Computed values

With DFT (PBEsol), we obtain for GaAl3P2As2 (space group R3m, #160) a volume of 21.6 Å³ per atom. With DFT (LDA), we obtain for moncheite (platinum ditelluride) a volume of 23.8 Å³ per atom. Measurements on it find a volume of 24.43 Å³/atom (diffraction).